First-principles data

NaNO2 (Imm2) by PBE0@PBE => calculated direct gap Eg,dir 5.388 eV; vs expt.: optical gap = 3.22 eV (77 K, optical absorption onset)
TaVO5 (Pm), on the lattice of TaNbO5 by BLYP => calculated direct gap Eg,dir 0.968 eV
Na₂Li₂TeSe (R3m, #160) by GW (G₀W₀@PBE) => calculated direct gap Eg,dir 3.616 eV
In₂AlGaS₆ (P1, #1) by DFT-PBEsol => calculated direct gap Eg,dir 1.390 eV
CoAl (P213) by r2SCAN+SOC (remark: doubtful: the gap is so narrow that the bands may be crossed or inverted) => calculated direct gap Eg,dir 0.027 eV
Zn₂SnSiO₆ (R3, #146), (0001) plane strained biaxially by -2.4% by PBE0@PBE => calculated direct gap Eg,dir 5.486 eV
thallium hexachlorostannate (Tl₂SnCl₆) (Fm3̄m, #225), (110) plane strained biaxially by +1.6% by HSE06@PBE => calculated direct gap Eg,dir 3.751 eV
molybdenum sulfoselenide (MoSeS) (P6̄m2, #187) by PBE+D3(BJ) => calculated direct gap Eg,dir 1.437 eV
zinc blende carborundum, +4.5% (001) biaxial strain, out-of-plane dimension fixed by HSE06@PBE => calculated direct gap Eg,dir 5.573 eV; vs expt.: unstrained SiC (3C, F-43m): smallest direct gap = 6.0 eV (298 K)
titanium(IV) oxide (TiO₂) (P4₂/nmc, #137), at 8 gigapascals by HSEsol => calculated direct gap Eg,dir 3.907 eV; vs expt.: TiO2 (anatase, I41/amd) at ambient pressure: smallest direct gap = 3.5 eV
NaInS₂ (R3̄m, #166) by GW (G₀W₀@PBE) => calculated direct gap Eg,dir 3.161 eV
zirconium(IV) oxide (ZrO₂) (P4₂/nmc, #137), (001) plane strained biaxially by +2% by DFT (r2SCAN) => calculated direct gap Eg,dir 4.356 eV; vs expt.: ZrO2 (tetragonal, P42/nmc): smallest direct gap = 5.87 eV (film, nanostructure, 5 nm layers in Al2O3 nanolaminate, Al2O3 absorption subtracted, optical transmission and reflection)
cubic perovskite barium zirconium oxide by DFT-PBEsol => calculated direct gap Eg,dir 3.361 eV; vs expt.: smallest direct gap = 4.89 eV (cubic perovskite, UV-visible transmittance)
SnGe₅ (P2₁, #4) by LAK => calculated direct gap Eg,dir 0.706 eV
Ge2Sn3O10 (Cmmm) by hybrid DFT (HSE06) => calculated direct gap Eg,dir 2.446 eV
GaIn₂P₂As (P3m1, #156) by GW (G₀W₀@PBE) => calculated direct gap Eg,dir 1.254 eV